Computed values

Calculations on the strontium zinc arsenide Sr₂ZnAs₂ (space group Cmc2₁, orthorhombic) (for T = 600 K) with r2SCAN+rVV10 yield a lattice thermal conductivity κL of 0.85 W/mK, an isotopically pure κph of 0.85 W/mK, a lattice thermal conductivity κL for 100 nm grains of 0.76 W/mK, a lattice thermal diffusivity αL of 0.56 mm²/s, an isochoric heat capacity per unit volume of 1.53 MJ/(m³ K) and a heat-capacity-weighted anharmonic linewidth (% of frequency) of 7.0.
Calculations on the hafnium chloride HfCl₄ (space group P2/c, monoclinic) (for T = 300 K) with r2SCAN+rVV10 yield a lattice thermal conductivity κL of 0.71 W/mK, an isotopically pure κph of 0.72 W/mK, a lattice thermal conductivity κL for 100 nm grains of 0.61 W/mK, a lattice thermal diffusivity αL of 0.49 mm²/s, an isochoric heat capacity per unit volume of 1.43 MJ/(m³ K) and a heat-capacity-weighted anharmonic linewidth (% of frequency) of 3.6.
Calculations on the nickel vanadium oxide NiV₂O₆ (space group C2/m, monoclinic) (for T = 600 K) with r2SCAN+U yield a lattice thermal conductivity along the a axis of 3.0 W/mK, a κ_lat (b axis) of 4.1 W/mK and a lattice thermal conductivity along the c axis of 2.6 W/mK.
As measured, ZnSnSb2 (I-42d) has a thermal conductivity of 4.1 W/(m K) (polycrystal, 85% dense, 295 K, less the electrons' part, laser flash). With r2SCAN+rVV10, we obtain for chalcopyrite-type ZnSnSb₂ (for T = 300 K) a lattice thermal conductivity κL of 12 W/mK, an isotopically pure κph of 12 W/mK, a lattice thermal conductivity κL for 100 nm grains of 5.1 W/mK, a lattice thermal diffusivity αL of 9.4 mm²/s, an isochoric heat capacity per unit volume of 1.28 MJ/(m³ K) and a heat-capacity-weighted anharmonic linewidth (% of frequency) of 0.84.
With r2SCAN meta-GGA, we obtain for the magnesium zinc titanium oxide MgZnTi₂O₆ (space group R3, rhombohedral) (for T = 300 K) a lattice thermal conductivity κL of 6.4 W/mK, an isotopically pure κph of 6.5 W/mK, a lattice thermal conductivity κL for 100 nm grains of 4.1 W/mK, a lattice thermal diffusivity αL of 2.1 mm²/s, an isochoric heat capacity per unit volume of 3.02 MJ/(m³ K) and a heat-capacity-weighted anharmonic linewidth (% of frequency) of 2.6.
With r2SCAN+U, we obtain for Cr3B7O13Br (space group F-43c) (at 600 K) a lattice thermal conductivity κL of 3.4 W/mK, an isotopically pure κph of 3.4 W/mK, a lattice thermal conductivity κL for 100 nm grains of 2.9 W/mK, a lattice thermal diffusivity αL of 0.94 mm²/s, an isochoric heat capacity per unit volume of 3.61 MJ/(m³ K) and a heat-capacity-weighted anharmonic linewidth (% of frequency) of 8.0.
With r2SCAN meta-GGA, we obtain for the yttrium rhodium oxide YRhO₃ (space group Pnma, orthorhombic) (for T = 600 K) a lattice thermal conductivity along the a axis of 3.4 W/mK, a κ_lat (b axis) of 2.4 W/mK and a lattice thermal conductivity along the c axis of 2.1 W/mK.
With r2SCAN meta-GGA, we obtain for CrVO4-type TlPO₄ (for T = 600 K) a lattice thermal conductivity along the a axis of 2.2 W/mK, a κ_lat (b axis) of 1.2 W/mK and a lattice thermal conductivity along the c axis of 1.7 W/mK.